We ran r2SCAN on hexagonal MgTiO2 (P63/mmc, #194) and found that its density is 4.63 g cm⁻³, its decomposition energy ΔEd (compound minus competing phases) is 53 meV atom⁻¹ and its cohesive energy (E_coh) is 5.85 eV/atom.
We ran HSE06 on cubic CaLu2O4 (Fd-3m, #227) and found that its calculated Eg (direct) is 5.53 eV.
When trigonal palladium metaarsenate (P-31m, #162) is calculated with r²SCAN+rVV10, the calculated energy band gap is 1.91 eV.
We ran r2SCAN on the (110) surface of Ta3Si (P42/n) (remark: on (110), nearest to Ta) and found that its DFT-r2SCAN reaction barrier for H2 dissociation from the adsorbed molecular precursor is 0.00 eV, its energy of dissociatively adsorbed H2 with adjacent fragments, using the r²SCAN functional is -1.57 eV and its H2 dissociation TS energy (r2SCAN) is -0.58 eV.
We ran r²SCAN (Freysoldt) on Si-doped AlGaN (85% Al, [Si] = 10^17.5 cm⁻³) grown at 1300 °C with Δμ(N) = −1 eV and found that its log₁₀ of the free-electron density ne in cm⁻³ is 17.29, its log10 of the concentration of fixed negative charges in cm⁻³ is 16.7 and its donor chemical potential relative to saturation is -0.396 eV.
When marcasite-type RuAs2 (Pnnm) is calculated with r2SCAN, the mean atomic volume is 16.9 Å^3/atom. As measured, it has a volume of 16.61 Å³/atom (diffraction).
When SiO2: α-quartz with 3 Ge and 1 O added, and 3 Si removed, in charge state −2, structure a5d63d is calculated with PBEsol, the relative energy (starting structure = 0) is -0.92 eV.
When hexagonal BaPd5 (10-10) (P6/mmm, #191) is calculated with PBE, the specific surface energy is 1.10 J m⁻².
When Pd/Pd(100) at +2% strain, 720 K and 100 ML/s is calculated with PBE barriers and bonds in kinetic Monte Carlo, the log₁₀ of the surface density of islands in 1/cm² is 12.29 and the proportion of seed left uncovered after 1 monolayers is 3.00 %.
When tetragonal lithium hexafluorostannate (P42/mnm, #136) is calculated with r2SCAN, the density is 4.07 g cm⁻³, the decomposition energy ΔEd (compound minus competing phases) is 10 meV atom⁻¹ and the cohesive energy (E_coh) is 4.28 eV/atom.
When hexagonal NaCu5S3 (P6322, #182) is calculated with r2SCAN, the total magnetic moment per atom is 0.00 μB/atom.
When orthorhombic KHg2(SO3)Cl3 (Cmc21, #36) is calculated with HSE06+D3, the calculated Eg (direct) is 4.27 eV, the density is 4.86 g cm⁻³ and the decomposition energy ΔEd (compound minus competing phases) is 67 meV atom⁻¹.